{"formula": "KAsF6", "sg": "R-3", "xc": "GGA-PBEsol", "remark": "without LO-TO splitting", "top optical phonon [cm⁻¹]": 668}
{"formula": "SnO", "sg": "Pca21", "xc": "r2SCAN+rVV10", "remark": "without LO-TO splitting", "top optical phonon [cm⁻¹]": 534}
{"formula": "Mg3ZnSi2O8", "sg": "Cm", "case": "+1% [001] uniaxial strain", "xc": "MACE-MPA-0 (machine-learned potential)", "remark": "without LO-TO splitting", "top optical phonon [cm⁻¹]": 799}
{"formula": "SrYScTe4", "sg": "P2/m", "xc": "GGA-PBEsol", "remark": "without LO-TO splitting", "top optical phonon [cm⁻¹]": 223}
{"formula": "Ag2AlBS4", "sg": "I-4", "xc": "r²SCAN", "remark": "without LO-TO splitting", "top optical phonon [cm⁻¹]": 603}
{"formula": "SnHgSe2", "sg": "Pmmn", "xc": "LDA", "remark": "without LO-TO splitting", "top optical phonon [cm⁻¹]": 180}
{"formula": "CoSn2", "sg": "I4/mcm", "case": "+1.5% [110] uniaxial strain", "xc": "GGA-PBEsol", "remark": "without LO-TO splitting", "top optical phonon [cm⁻¹]": 229}
{"formula": "BiSbSTe2", "sg": "Cm", "case": "+1% [010] uniaxial strain", "xc": "PET-OMAD-S+D3(BJ) (machine-learned potential)", "remark": "without LO-TO splitting", "top optical phonon [cm⁻¹]": 219}
{"formula": "BaPO3", "sg": "R3m", "xc": "GGA-PBEsol", "remark": "without LO-TO splitting", "top optical phonon [cm⁻¹]": 1229}
{"formula": "WZnAl2", "sg": "I4/mmm", "xc": "HSE", "remark": "without LO-TO splitting", "top optical phonon [cm⁻¹]": 395}
{"formula": "Zr2N2Se", "sg": "P63/mmc", "case": "(0001)-plane biaxial strain: +0.5%", "xc": "GGA-PBEsol", "remark": "without LO-TO splitting", "top optical phonon [cm⁻¹]": 632}
{"formula": "AgCu2PS4", "sg": "Pmn21", "case": "+1.6% biaxial strain in the (001) plane, other dimensions held", "xc": "GGA-PBEsol", "remark": "without LO-TO splitting", "top optical phonon [cm⁻¹]": 474}
{"formula": "Zr3V2Zn", "sg": "P4/mmm", "xc": "HSE", "remark": "not the ground state; doubtful: it relaxed to a cell whose proportions differ from the given one's by over 8%; without LO-TO splitting", "top optical phonon [cm⁻¹]": 255}
{"formula": "MgTiN2", "sg": "I41/amd", "case": "at the lattice parameters of MgTaN2", "xc": "r²SCAN", "remark": "without LO-TO splitting", "top optical phonon [cm⁻¹]": 573}
{"formula": "Ni3Ga", "sg": "Pm-3m", "xc": "AM05", "remark": "without LO-TO splitting", "top optical phonon [cm⁻¹]": 289}
{"formula": "Mo2Ag2Cu", "sg": "I4mm", "case": "+2.4% [001] uniaxial strain", "xc": "EAM (force field)", "remark": "doubtful: it relaxed to a cell whose proportions differ from the given one's by over 8%; without LO-TO splitting", "top optical phonon [cm⁻¹]": 200}
{"formula": "CaAuAg", "sg": "Imm2", "xc": "r²SCAN", "remark": "without LO-TO splitting", "top optical phonon [cm⁻¹]": 198}
{"formula": "V2Rh3", "sg": "Immm", "case": "16 GPa", "xc": "GGA-PBEsol", "remark": "without LO-TO splitting", "top optical phonon [cm⁻¹]": 285}
{"formula": "SnGe5C2", "sg": "Cmm2", "case": "2 GPa", "xc": "GGA-PBEsol", "remark": "doubtful: the cell's symmetry or starting geometry may have kept it from a lower structure; without LO-TO splitting", "top optical phonon [cm⁻¹]": 543}
{"formula": "SrCa2NAs", "sg": "P4/mmm", "xc": "r²SCAN", "remark": "without LO-TO splitting", "top optical phonon [cm⁻¹]": 347}
{"formula": "Pb2TeI2", "sg": "R-3m", "xc": "r2SCAN+rVV10", "remark": "without LO-TO splitting", "top optical phonon [cm⁻¹]": 118}
{"formula": "Th2N2Se", "sg": "P-3m1", "case": "-2% uniaxial strain along [1-100]", "xc": "r²SCAN", "remark": "without LO-TO splitting", "top optical phonon [cm⁻¹]": 486}
{"formula": "LiNbO3-type ZnTiO3", "sg": "R3c", "case": "-4.5% uniaxial strain along [0001], other dimensions held", "xc": "r2SCAN+D3(BJ)-ATM", "remark": "without LO-TO splitting", "top optical phonon [cm⁻¹]": 820}
{"formula": "Nb7Ge", "sg": "Pm-3", "xc": "r²SCAN", "remark": "without LO-TO splitting", "top optical phonon [cm⁻¹]": 259}
{"formula": "Cd3ZnSeTe3", "sg": "R3m", "case": "-2.25% biaxial strain in the (10-10) plane, other dimensions held", "xc": "GGA-PBEsol", "remark": "without LO-TO splitting", "top optical phonon [cm⁻¹]": 225}
{"formula": "CuF3", "sg": "R-3c", "case": "(10-10)-plane biaxial strain: +2.4%", "xc": "vdW-DF2", "remark": "without LO-TO splitting", "top optical phonon [cm⁻¹]": 504}
{"formula": "ZrIr2Zn", "sg": "P4/mmm", "xc": "HSE", "remark": "without LO-TO splitting", "top optical phonon [cm⁻¹]": 222}
{"formula": "cubic Si3N4", "case": "+3% [111] uniaxial strain", "xc": "GGA-PBEsol", "remark": "without LO-TO splitting", "top optical phonon [cm⁻¹]": 925, "experiment": "unstrained Si3N4 (P63/m): highest zone-centre phonon = 1047 cm⁻¹ (Raman)"}
{"formula": "RuAuZn2", "sg": "P4/mmm", "xc": "MACE-MPA-0 (machine-learned potential)", "remark": "without LO-TO splitting", "top optical phonon [cm⁻¹]": 186}
{"formula": "CdMgSTe", "sg": "Pmm2", "case": "biaxially strained by -2.25% in the (100) plane, cell otherwise fixed", "xc": "GGA-PBEsol", "remark": "without LO-TO splitting", "top optical phonon [cm⁻¹]": 357}
{"formula": "CrP2", "sg": "P63/mmc", "xc": "optB88-vdW+U", "remark": "without LO-TO splitting", "top optical phonon [cm⁻¹]": 559}
{"formula": "Ag3Sb", "sg": "Pmmn", "case": "biaxially strained by +2.25% in the (010) plane, cell otherwise fixed", "xc": "PET-OMat-S (machine-learned potential)", "remark": "without LO-TO splitting", "top optical phonon [cm⁻¹]": 114}